{"compound": "cubic perovskite PbSnO3", "space_group": "Pm-3m", "method": "GW (G₀W₀@PBE)", "calculated bandgap energy [eV]": 2.74, "expt.": "PbSnO3 (Fd-3m): band gap 2.8 eV (powder, UV-vis diffuse reflectance)"}
{"compound": "ordered Hf0.25Zr0.75O2", "space_group": "Pmmm", "method": "HSE06@PBE", "calculated bandgap energy [eV]": 5.43}
{"compound": "CoWP", "space_group": "Pnma", "system": "+3% uniaxial strain along [010]", "method": "PBEsol", "calculated bandgap energy [eV]": 0.00}
{"compound": "WMo3S6Se2", "space_group": "Cm", "system": "at p = 2 GPa", "method": "r²SCAN+rVV10", "calculated bandgap energy [eV]": 0.78}
{"compound": "LaCuS2", "space_group": "P2_1/c", "system": "+2% [010] uniaxial strain", "method": "HSE06", "calculated bandgap energy [eV]": 2.12}
{"compound": "CuBiBr2I2", "space_group": "P2/m", "system": "at p = 6 GPa", "method": "LDA (VWN)", "calculated bandgap energy [eV]": 0.43}
{"compound": "Li4AsH", "space_group": "I4_1/a", "system": "ε = -2.25% along [001], all other strain components zero", "method": "HSE06@PBE", "calculated bandgap energy [eV]": 1.52}
{"compound": "vacancy-ordered double perovskite Cs2TeCl6", "space_group": "Fm-3m", "method": "LDA", "calculated bandgap energy [eV]": 2.49, "expt.": "optical gap 3.15 eV (powder, 300 K, UV-vis absorption)"}
{"compound": "VSnO4", "space_group": "Pnc2", "method": "r²SCAN0", "calculated bandgap energy [eV]": 3.35}
{"compound": "chalcopyrite BeSnAs2", "system": "-0.5% [110] uniaxial strain", "method": "PBEsol", "calculated bandgap energy [eV]": 0.57}
{"compound": "ordered Ge0.5Si0.5O2", "space_group": "I-4", "system": "-1% [100] uniaxial strain", "method": "PBE0@PBE", "calculated bandgap energy [eV]": 7.31}
{"compound": "Zn3Mn", "space_group": "Pm-3m", "system": "on the lattice of Ni3Mn", "method": "r²SCAN", "calculated bandgap energy [eV]": 0.00}